First-principles data

* Tl$_{2}$CdGeTe$_{4}$ (I$\bar{4}$2m), -2% uniaxial strain along [001]: GGA-PBEsol energy relative to the unstrained cell 1.851 meV/atom, uniaxial stress, positive in tension -0.944 GPa
* Pt-Pd compound Pt$_{2}$Pd (P$\bar{3}$m1): r2SCAN meta-GGA density of states within about 0.2 eV of the Fermi level 1.790 states/eV per atom, mean Fermi velocity 3.469 10⁵ m/s
* wurtzite AlAs (P63mc), on the lattice of GaAs: LAK calculated band gap 2.39 eV [expt.: unstrained AlAs (zinc blende, F-43m): band gap 2.15 eV (300 K, indirect)]
* zinc-blende GaN (F-43m): GFN1-xTB (tight binding) bulk modulus 97 GPa [expt.: GaN (wurtzite, P63mc): bulk modulus 210 GPa (300 K, adiabatic, from the measured elastic constants)]
* KNaGeF6 (F-43m), -1.5% biaxial strain in the (001) plane, other dimensions held: GW (G₀W₀@PBE) calculated band gap 10.47 eV
* Be5Pt (F-43m): BLYP calculated band gap 0.00 eV
* silicon: r2SCAN meta-GGA Poisson's ratio (Hill average) 0.212, Vickers hardness (empirical estimate) 10.47 GPa, longitudinal speed of sound in a polycrystal 9.054 km/s, transverse speed of sound in a polycrystal 5.470 km/s, elastic Debye temperature 662.0 K [expt.: Poisson's ratio 0.27 (single crystal, in (100) plane), Knoop hardness 1150 kgf/mm² (diamond, 300 K), longitudinal speed of sound 8430 m/s, transverse speed of sound 5.39 km/s (single crystal), Debye temperature 645 K (cubic, single crystal)]
* HfSi$_{5}$Ge$_{5}$C (Cm): PET-OMAD-S (machine-learned potential) bulk modulus 88 GPa
* WMo$_{3}$S$_{3}$Se$_{5}$ (P3m1): DFT-LDA (remark: doubtful: the gap is so narrow that the bands may be inverted) hole mass (harmonic mean over directions) 0.981 m_e
* Cu$_{2}$TlSe$_{2}$O$_{10}$ (C2/m), -1.5% biaxial strain in the (001) plane: GGA-PBEsol volume 14.7 Å³/atom
* 14H-SiC (P3m1), +1.5% biaxial strain in the (10-10) plane, other dimensions held: Vashishta (force field) energy relative to the unstrained cell 7.535 meV/atom, mean in-plane stress, positive in tension 7.378 GPa
* palladium: DFT-LDA bulk modulus 227 GPa [expt.: bulk modulus 187 GPa (fcc)]
* ZnGeO$_{2}$ (Cmc2$_{1}$), at 3 GPa: HSE06@PBE calculated smallest direct gap 3.120 eV
* W-Al compound WAl$_{3}$ (I4/mmm): GGA-PBE volume 15.2 Å³/atom
* hafnium vanadium carbide Hf$_{4}$VC$_{5}$ (R$\bar{3}$m): PET-OMAD-S (machine-learned potential) volume 11.5 Å³/atom
* bismuth titanium iron oxide Bi$_{2}$TiFeO$_{6}$ (Amm2), -4.5% biaxial strain in the (001) plane: GGA-PBE lattice constant a 6.838 Å, lattice constant b 6.044 Å, lattice constant c 7.398 Å, density 6.710 g/cm³, mean distance to the nearest neighbour 1.930 Å, shortest distance from Ti to its first shell of neighbours 1.808 Å
* ScInTiSiO₇ (P1), in the ScInGeSiO₇ lattice: HSE06 hybrid DFT calculated band gap 5.27 eV
* Na2CO3 (C2/m): GGA-PBE lowest optical phonon at the zone centre (negative if imaginary) -81.79 cm⁻¹, mean electronic relative permittivity 2.325, long-wavelength refractive index (mean over directions) 1.525 [expt.: refractive index 1.53]
* cadmium zinc telluride CdZnTe$_{2}$ (P$\bar{4}$m2), -0.8% uniaxial strain along [001]: GGA-PBEsol volume 30.7 Å³/atom
* BeEr3CrS7 (P63): GGA-PBE lattice constant a 9.494 Å, lattice constant c 6.003 Å
* GaBP$_{2}$ (P3m1): PET-OMat-S (machine-learned potential) formation energy -0.14 eV/atom
* Mo$_{6}$SnS$_{8}$ Chevrel phase, -0.8% biaxial strain in the (10-10) plane: GGA-PBEsol volume 17.8 Å³/atom [expt.: unstrained Mo6SnS8 (R-3): volume 18.43 Å³/atom (diffraction)]
* Pb2ZrTiO6 (I4/m), +1.2% biaxial strain in the (001) plane: GGA-PBEsol volume 13.2 Å³/atom
* calcium strontium tin oxide CaSrSn$_{2}$O$_{6}$ (Amm2): GGA-PBEsol electron effective mass 0.21 m_e